Calculations on LaSnC (space group P4/nmm, No. 129) with MACE-MPA-0 (machine-learned potential) yield an average volume per atom of 24.0 Å³/atom.
With HSE12, we obtain for Mo2Ru (space group P-3m1, No. 164) an average volume per atom of 14.7 Å³/atom.
Calculations on AuCuIn4 (space group P4/mmm, No. 123) with BEEF-vdW yield an average volume per atom of 24.4 Å³/atom.
Calculations on Sn3ZnO4 (space group Amm2, No. 38) (under biaxial strain of -1% in the (001) plane) with r2SCAN+D3(BJ) yield an average volume per atom of 16.9 Å³/atom.
With SevenNet-l3i5 (machine-learned potential), we obtain for RbKCaPbO4 (space group P2/m, No. 10) an average volume per atom of 17.1 Å³/atom.
Calculations on Ga4AlAs5 (space group R3m) with r²SCAN yield an average volume per atom of 22.8 Å³/atom.
Calculations on TaAl3 (space group P63/mmc) with HSE06 yield an average volume per atom of 15.8 Å³/atom. Measurements on TaAl3 (I4/mmm) find a volume of 15.75 Å³/atom (293 K, diffraction).
Calculations on Ca2SeH2 (space group P-3m1) with BEEF-vdW yield an average volume per atom of 19.3 Å³/atom.